Computed values

We ran PBEsol on K2TlLi3I3Br3 (Cm) and found that its mean electron mass is 0.69 electron masses.

We ran PBEsol on SrBaNaO₆Cl (F4̄3m, cubic) and found that its bulk modulus is 98 GPa.

We ran r2SCAN on orthorhombic RhGe and found that its density of states within about 0.2 eV of the Fermi level is 0.479 states/eV per atom.

When wurtzite ZnO (101̄0) (8.4 Å film) is calculated with HSE06@PBE, the computed smallest direct gap is 2.690 eV. Experimentally, bulk ZnO (P63mc) has a band gap of 3.4 eV (298 K).

We ran HSE06@PBE on the (110) surface of rock-salt PbTe (Fm-3m) (4.6 Å film) and found that its computed band gap is 1.6 eV. Measurements on bulk PbTe (Fm-3m) find a band gap of 0.31 eV (direct).

When a neutral N antisite on the Si site (site 4 of 4) in SnGeSi₄N₈ (Pm, monoclinic) (28-atom cell) is calculated with LDA, the net spin moment of the cell is 1 μB and the largest spin moment on one atom is 0.416 μB.

We ran r2SCAN on a neutral O vacancy (site 2 of 4) in HfSn3O8 (Pmmm) (24-atom cell) and found that its mean outward shift of the defect site's first shell of neighbours is -0.062 Å and its largest shift of a host atom is 0.079 Å.

When substitutional N on the S site in ZnCdSSe (P3m1, trigonal) (under -1% of biaxial strain in the (0001) plane (on the ordered crystal's own axes), 1 in 9) is calculated with MACE-MPA-0 (machine-learned potential), the substitution energy is 2.6 eV.

We ran r2SCAN on AcN (P6₃mc, hexagonal) and found that its lattice constant a is 4.287 Å and its lattice constant c is 6.270 Å.

We ran RPBE on In (110) (Im3̄m, cubic) (10.8 Å film) and found that its computed band gap is 0.0 eV. Measurements on bulk In (I4/mmm) find a band gap of 0 eV (a metal, no gap).

When a two-dimensional crystal of SbVTe₂Se₂ is calculated with PBE, the density of states within about 0.4 eV of the Fermi level is 0.502 states/eV per atom, the spin polarisation near the Fermi level is 37.82 % and the largest spin moment on one atom is 1.235 μB.

When a neutral vacancy on the Ta sublattice in rhombohedral double perovskite TaBiBa₂O₆ (40-atom cell) is calculated with PBEsol (remark: doubtful: the moment doesn't fit the electron count, so bands are partly filled on this k-mesh), the net spin moment of the cell is 0.727 μB and the largest spin moment on one atom is 0.077 μB.

When substitutional Ti on the Sc site (site 1 of 2) in AlIn₃Sc₂N₆ (P3m1, trigonal) (1 in 6) is calculated with r2SCAN, the lattice constant a is 3.181 Å, the lattice constant c is 15.65 Å, the mean distance from the doped site to its 6 nearest neighbours is 2.169 Å and the change in volume per atom is -1.026 %.

When the (110) surface of half-Heusler ScPdSb (F-43m) (4.4 Å film) is calculated with SevenNet-0 (machine-learned potential), the surface energy is 1.0 J/m².

We ran PBE+D3(BJ) on a two-dimensional crystal of ordered W₀.₅Mo₀.₅Te₂ (Cm, monoclinic) (1 layer) and found that its electron affinity is 3.6 eV.

When cubic AlN (F4̄3m, cubic) is calculated with PBEsol+D3(BJ), the computed band gap is 3.2 eV. In experiments on it, the band gap is 5.34 eV (zinc blende, indirect).